First-principles data

Crystal; Symmetry; Case; Theory; Computed min. direct gap [eV]; expt.
ordered In0.2Ga0.8As; I-4m2, No. 119; lattice fixed to that of InGa4P5; GW (G0W0 from r2SCAN); 1.842; In0.2Ga0.8As (alloy, F-43m): band gap = 1.13 eV (film, 300 K, direct, epitaxial single crystal on (100) GaAs, n = 1e17 to 1e18 cm-3, electroreflectance)
CaIn2PbBr6; R3, No. 146; uniaxial [0001] strain of +1.5%; sX-LDA; 3.460; -
CaTa2O6; C2/m, No. 12; -; HSE06; 5.734; -
hexagonal Al4SiC4; -; -; PBE0; 3.396; smallest direct gap = 3.2 eV (hexagonal wurtzite-type Al4SiC4, phase modulated spectroscopic ellipsometry)
GaAl4As4Sb; Imm2; on the lattice of InAl4As4Sb; DD-r2SCANH; 1.800; -
Al3GaSi2O10; Pnn2; -; LMBJ; 7.113; -
ordered CaIn1.5Ga0.5Te4; Pm, No. 6; -; DD-r2SCANH; 1.896; -
BaTiO3; Amm2, No. 38; +1.5% shear, axes [001] and [010]; HSE06; 4.147; unstrained BaTiO3 (tetragonal, P4mm): smallest direct gap = 3.13 eV (single crystal, 298 K, from k^2 extrapolation, optical absorption edge)
ordered Al0.5In1.5SSe2; Cm, No. 8; -; DD-r2SCANH+SOC; 2.978; -
corundum-type In2S3; -; +3% shear, axes [0001] and [1-100]; GW (G0W0 from LDA); 1.405; unstrained In2S3 (β, I41/amd): smallest direct gap = 2.03 eV (300 K, optical)
LiYTe2; P3m1, No. 156; -; GGA-PBEsol; 1.990; -
SrMg2P2; I4/mmm, No. 139; -; HSE06; 1.973; -
MoS3; Pnma, No. 62; -; DSH; 2.006; -
Sr2PtH4; I4/mmm, No. 139; -1% (001) biaxial strain; GGA-PBEsol; 1.232; -
ordered Cs0.5Na0.5ZnP; P-3m1, No. 164; -; LDA; 0.652; -
ordered Ga0.25Al0.75N; P-4m2, No. 115; -3.6% (001) biaxial strain; LDA; 3.442; Ga0.25Al0.75N (alloy, wurtzite, P63mc): band gap = 5.25 eV (film, 300 K, deep-UV photoluminescence)